- C₈H₁₄O₆S₂ [P1̄, No. 2]: r2SCAN+D3(BJ) V/N 9.0 Å^3/atom [measured: volume = 9.25 Å³/atom (120 K, diffraction)]
- Zn₂AgZr [Fm3̄m, No. 225]: WC V/N 16.2 Å^3/atom
- GeBi6Te10 [R-3m], -1.2% biaxial strain in the (0001) plane: r2SCAN+D3(BJ) V/N 33.5 Å^3/atom
- Cd₂OTe [I4̄2d, No. 122], (100)-plane biaxial strain: +1.5%: r2SCAN V/N 24.1 Å^3/atom
- Ga₂Mg₂S₅ [P3̄m1, No. 164], (0001)-plane biaxial strain: +2%: sX-LDA V/N 19.9 Å^3/atom
- NiV₃N [Pm3̄m, No. 221]: PBEsol V/N 11.2 Å^3/atom
- Sr₃Al₃Si₂VO₁₄ [P321, No. 150]: CHGNet 0.3.0+D3(BJ) (machine-learned potential) V/N 12.4 Å^3/atom
- Pb₂NaLiCl₆ [R3, No. 146]: LDA V/N 24.4 Å^3/atom
- silica [P6₃22, No. 182], uniaxial [11̄00] strain of -1%: PBEsol V/N 15.8 Å^3/atom [measured: unstrained SiO2 (P3221): volume = 12.54 Å³/atom (diffraction)]
- Al₂Ga₃N₃P₂ [Cm, No. 8]: r2SCAN V/N 14.2 Å^3/atom
- AlMn₂V₃ [P4/mmm, No. 123]: HSE06 V/N 12.3 Å^3/atom
- Al₁₂NiCo₃Ta₈ [R3̄m, No. 166], external pressure of 2.5 GPa: PBEsol V/N 14.2 Å^3/atom